{"compound": "F2HfMoN2", "space_group": "P-4m2, tetragonal", "method": "SevenNet-l3i5 (machine-learned potential)", "mean atomic volume [A^3/atom]": 12}
{"compound": "Ge-III", "system": "uniaxial [110] strain of -1.2%", "method": "GGA-PBE", "mean atomic volume [A^3/atom]": 22, "experiment": "unstrained Ge (P43212): volume 20.45 Å³/atom (diffraction)"}
{"compound": "B2 ScAl", "space_group": "Pm-3m", "method": "SevenNet-0 (machine-learned potential)", "mean atomic volume [A^3/atom]": 19}
{"compound": "titanium ruthenium oxide TiRuO4", "space_group": "P2_1/c, monoclinic", "system": "ε_biax = +2% in the (010) plane", "method": "GGA-PBE", "mean atomic volume [A^3/atom]": 10}
{"compound": "yttrium aluminum oxide Y3AlO6", "space_group": "R3, rhombohedral", "system": "uniaxial [11-20] strain of -1.2%", "method": "GGA-PBEsol", "mean atomic volume [A^3/atom]": 12}
{"compound": "cadmium sulfide CdS", "space_group": "P6_3mc, hexagonal", "method": "PET-MAD-S 1.6 (machine-learned potential)", "mean atomic volume [A^3/atom]": 25, "experiment": "CdS (F-43m): volume 24.81 Å³/atom (diffraction)"}
{"compound": "palladium nickel silicide PdNiSi2", "space_group": "P2_1/m, monoclinic", "system": "ε_biax = +1% in the (001) plane", "method": "GGA-PBE", "mean atomic volume [A^3/atom]": 14}
{"compound": "Cu3TeS3Cl", "space_group": "R3m", "method": "GGA-PBEsol", "mean atomic volume [A^3/atom]": 19, "experiment": "volume 20.25 Å³/atom (diffraction)"}